Calculated properties

When ZnAg2Mn2O6 in R-3 is calculated with rSCAN (remark: doubtful: it includes the strain energy of another functional's geometry), the energy of formation is -1.44 eV per atom. When CuZrF$_{6}$ in P$\bar{3}$, trigonal is calculated with PBEsol, the net moment is 0.12 μB per atom. When polar orthorhombic ZrO$_{2}$ is calculated with HSE06, the calculated band gap is 5.54 eV. Measurements on ZrO2 (phase not stated) find a band gap of 5.8 eV (gate oxide). When CsVCl$_{6}$ in F$\bar{4}$3m, cubic is calculated with PBEsol, the volume is 31.4 Å³ per atom. We ran LDA on CP$_{2}$OSe$_{2}$ in P2$_{1}$2$_{1}$2$_{1}$, orthorhombic (remark: doubtful: it includes the strain energy of another functional's geometry) and found that its energy of formation is 0.53 eV per atom. When Co4Pd3Mn2 in C2/m is calculated with PBEsol, the mean distance from the Mn site to its 12 nearest neighbours is 2.614 Å. When HfZr$_{3}$Ti$_{3}$Ga in P3m1, trigonal is calculated with PBEsol, the volume is 19.1 Å³ per atom. When K2Cd2STeSe in Cm, monoclinic (-0.75% biaxial strain in the (001) plane) is calculated with PBE0, the calculated smallest direct gap is 2.831 eV. We ran r2SCAN on ordered Sc$_{0.625}$Ga$_{0.375}$N in Cmm2, orthorhombic and found that its energy of formation is -1.41 eV per atom. We ran HSE06 on Zr3Ga3Al2 in Pmmm (-0.75% biaxial strain in the (100) plane) and found that its volume is 18.0 Å³ per atom. We ran HSE06 on Ti$_{2}$ZrRuN$_{4}$ in P$\bar{6}$m2, hexagonal and found that its density of states within about 0.2 eV of the Fermi level is 0.575 states/eV per atom. We ran r2SCAN+rVV10 on Mg2Ge3ZnO6 in Pm and found that its mean electron mass is 0.54 electron masses. We ran r2SCAN on BaZrO$_{3}$ in I4/mcm, tetragonal (remark: doubtful) and found that its hole mass (harmonic mean over directions) is 1.327 m_e. We ran r2SCAN on orthorhombic V3WCN2 in Imm2, orthorhombic and found that its lattice constant a is 4.101 Å, its lattice constant b is 4.144 Å, its lattice constant c is 8.209 Å, its density is 8.968 g/cm³, its mean distance to the nearest neighbour is 2.034 Å and its shortest distance from N to its first shell of neighbours is 2.026 Å. We ran r2SCAN on TiMnO3 in R3c and found that its lattice constant a is 5.175 Å, its lattice constant c is 13.81 Å, its density is 4.691 g/cm³, its mean distance to the nearest neighbour is 1.916 Å, its shortest distance from Mn to its first shell of neighbours is 2.095 Å and its longest distance from Mn to its first shell of neighbours is 2.243 Å. Experiment gives it a = 5.205, c = 13.7 Å and a density of 4.68 g/cm³ (LiNbO3 structure (MnTiO3-II)). When WN in Pnma, orthorhombic is calculated with SCAN (remark: doubtful: it includes the strain energy of another functional's geometry), the energy of formation is -0.16 eV per atom. In the lab, WN (phase not stated) shows a formation enthalpy of -24 kJ/mol.